As measured, PbMgF6 (R-3) has a volume of 13.88 Å³/atom (diffraction). cubic PbMgF6 [Fm-3m] was studied in DFT (LDA), where its V/N equals 15.9 Å³ per atom.
Within DFT-PBEsol, RbSbO2 [C2/c] is found to have a V/N of 20.7 Å³ per atom.
Within DFT-PBEsol, cubic ordered Mg0.75Hg0.25Te [P-43m] (+1.5% uniaxial strain along [001]) (remark: without LO-TO splitting) is found to have an ω_max(Γ) of 265 cm⁻¹.
rhombohedral Sb3Ga2N4As [R3m] (on the lattice of In3Ga2N4As) was studied in hybrid DFT (HSE06), where its calculated energy band gap equals 0.00 eV.
Within rev-vdW-DF2, monoclinic ZrSn2Se5Te [Cm] (remark: doubtful: it includes the strain energy of another functional's geometry) is found to have an enthalpy of formation of -0.58 eV atom⁻¹.
Within rVV10, trigonal Bi4P2S3 [P-3m1] is found to have a VRH shear modulus G of 29.14 GPa, a Hill Young's modulus E_H of 72.08 GPa, a C11 of 106.5 GPa, a C12 of 27.86 GPa and a C13 of 26.74 GPa.
trigonal Ga5InN6 [P31m] was studied in DFT-PBEsol, where its mean clamped-ion dielectric constant equals 6.345 and its polarization-averaged long-wavelength refractive index equals 2.519.
tetragonal Cd4SSe2Te [P-4m2] (at 2 GPa) was studied in TASK, where its calculated energy band gap equals 1.90 eV.
Within PBEsol+D3, rhombohedral TlNaSe2 [R-3m] (on the lattice of NaTlS2) is found to have a N(E) within ~0.2 eV of E_F of 0.102 states/eV per atom.
rhombohedral Sn2Pb2SeTe3 [R3m] (+0.5% biaxial strain in the (0001) plane) was studied in hybrid DFT (HSE06) (remark: doubtful: the cells may differ in a second way, such as a distortion that only some of them made, so their differences needn't come from the stated change; without LO-TO splitting), where its ω_max(Γ) equals 139 cm⁻¹.
monoclinic Hf2SiGe3N8 [C2/m] was studied in DFT (r2SCAN), where its directionally averaged hole effective mass (harmonic mean) equals 0.466 m_e and its enthalpy of mixing ΔH_mix from the R-3m end members Si3Ge3N8 and Hf3Ge3N8 equals 113.4 meV/atom.
Within PET-MAD-S 1.6 (machine-learned potential), orthorhombic Tl3LiFr2Cl6 [Amm2] is found to have an enthalpy of formation of -1.57 eV atom⁻¹.
Within rMS-RPBEl, rhombohedral CdIr2Ba [R-3m] (remark: doubtful) is found to have a mean Fermi velocity ⟨v_F⟩ of 2.651 10⁵ m/s.
trigonal Cd4Hg2S3Se3 [P3m1] was studied in DFT-PBEsol (remark: without LO-TO splitting), where its ω_max(Γ) equals 283 cm⁻¹.
Within r²SCAN+rVV10, rhombohedral GaTi2N [R-3m] (+2.25% shear strain between [1-100] and [0001]) is found to have a N(E) within ~0.2 eV of E_F of 0.399 states/eV per atom, a mean Fermi velocity ⟨v_F⟩ of 3.604 10⁵ m/s, a strain energy per atom of 2.182 meV/atom and a shear component of the stress tensor of 2.470 GPa.
rhombohedral WTa4 [R-3m] was studied in r²SCAN+SOC, where its N(E) within ~0.2 eV of E_F equals 1.047 states/eV per atom.